Computed values

Crystal & Space group & Case & experiment & Theory & Remark & Result \\
\hline
GeSi3O8 & Pmmm & -1% uniaxial strain along [001] & - & SCAN & - & electron effective mass 0.44 m₀ \\
CoCu & #59 & - & - & PET-OMat-S (machine-learned potential) & without LO-TO splitting & maximum zone-center phonon frequency (no LO-TO splitting) 266 cm-1 \\
GeSiCSn & #31 & +2% uniaxial strain along [001] & - & DFT (PBEsol) & - & V/N 18.3 Å³ per atom \\
ordered KTa0.5Nb0.5O3 & #225 & - & KTa0.5Nb0.5O3 (alloy): refractive index 2.275 (film, at 488 nm) & r2SCAN meta-GGA & - & average electronic part of the relative permittivity 5.309; mean long-wavelength refractive index 2.304; birefringence (ne − no) 0.000 \\
w-boron nitride & - & - & BN (hexagonal (layered), P63/mmc): smallest direct gap 6.42 eV (film, 300 K, photocurrent excitation spectroscopy) & PBE0 & - & computed direct gap Eg,dir 10.71 eV \\
antimony (Sb) & #123 & - & - & DFT (PBEsol) & - & mean density of states in a window of roughly ±0.4 eV centred on EF 0.513 states/eV per atom \\
MgV2O4 & #141 & - & - & DFT (PBEsol) & - & net magnetic moment μ 0.00 μB per atom \\
W3NbS4Se4 & P-6m2 & - & - & PBE+D3(BJ) & - & ρ 7.990 g/cm³; average distance from each atom to its closest neighbor 2.486 Å; a 3.252 Å; cell length c 24.70 Å; ⟨d⟩ from the Nb site to its 6 NNs 2.455 Å \\
ordered ScGa0.5Al0.5O3 & #146 & - & - & MACE-MPA-0+D3(BJ) (machine-learned potential) & - & elastic stiffness c44 88.94 GPa; Hill-averaged Poisson ratio 0.287; isotropic aggregate VP 8.157 km s⁻¹; aggregate shear-wave velocity VS 4.461 km s⁻¹; Debye temperature derived from elastic moduli 681.0 K \\
Ta & Im-3m & - & bulk modulus 196.3 GPa & r2SCAN meta-GGA & - & B0 203 GPa \\
AgTe & #186 & - & - & SCAN & doubtful: it includes the strain energy of another functional's geometry & energy relative to the Pnma phase 142.1 meV atom⁻¹ \\
MnFe3 & #123 & -1% biaxial strain in the (110) plane & - & DFT-LDA & - & mean density of states in a window of roughly ±0.2 eV centred on EF 1.284 states/eV per atom; mean Fermi speed 2.340 10⁵ m/s; spin polarisation near the Fermi level 47.07 %; maximum site-projected spin moment 2.078 μB \\
h-scandium mononitride & - & - & ScN (Fm-3m): static permittivity 29.5 (film, spectroscopic ellipsometry) & DFT (PBE) & doubtful & low-frequency dielectric constant 34.8 \\
Ge2Si & #139 & - & - & LAK & doubtful: it includes the strain energy of another functional's geometry & energy relative to the Imm2 phase 775.1 meV atom⁻¹ \\
TiNiAl2 & #225 & - & - & EAM (force field) & - & elastic stiffness c11 33.68 GPa; elastic stiffness c12 81.32 GPa; elastic stiffness c44 32.99 GPa \\
Sc2PtPdBi2 & #160 & - & - & SevenNet-0 (machine-learned potential) & - & elastic stiffness c44 17.09 GPa; Hill-averaged Poisson ratio 0.407; isotropic aggregate VP 3.486 km s⁻¹; aggregate shear-wave velocity VS 1.378 km s⁻¹; Debye temperature derived from elastic moduli 163.1 K \\
HoNi2Zn & #62 & - & - & DFT (PBE) & - & ΔEf -0.36 eV per atom \\
ordered Ba0.5Ca0.5HfO3 & #123 & at 3 GPa & - & DFT (PBE) & - & V/N 14.1 Å³ per atom \\
ordered PbZr0.5Ti0.5O3 & #38 & -2.25% biaxial strain in the (001) plane & - & DFT (PBE) & doubtful & electron effective mass 0.35 m₀ \\
ordered PtPdGe0.5Si1.5 & #6 & - & - & r2SCAN meta-GGA & - & mean density of states in a window of roughly ±0.4 eV centred on EF 0.245 states/eV per atom \\
ZrTaSi2 & #47 & at 12 GPa & - & DFT (PBE) & - & longest Ta–X distance (X = first-shell neighbor) 2.627 Å; volume change -7.257 % \\
In2GaAlAs2P2 & Pmm2 & +3% shear strain between [100] and [010] & - & HSE06@PBE & - & computed direct gap Eg,dir 1.583 eV \\
RuCuCo & #156 & - & - & rSCAN & - & net magnetic moment μ 0.00 μB per atom \\
ordered TaW0.5Mo0.5P2 & #25 & - & - & SCAN & doubtful: it includes the strain energy of another functional's geometry & ΔEf -0.69 eV per atom \\